Ag2BaCaSi2 (space group Pmm2, #25) by GGA-PBEsol → volume 24.6 Å³ per atom
gamma-CuTi-type AgTi, +1.5% biaxial strain in the (001) plane by GGA-PBE → volume 17.7 Å³ per atom [experimental value: unstrained AgTi (P4/mmm): volume = 17.17 Å³/atom (diffraction)]
PdSi (space group P213) by PET-MAD-S 1.6 (machine-learned potential) → volume 14.2 Å³ per atom [experimental value: PdSi (Pnma): volume = 14.51 Å³/atom (diffraction)]
Br2CuHNa (space group Pmmm, #47), at 5 GPa by GGA-PBE → volume 17.3 Å³ per atom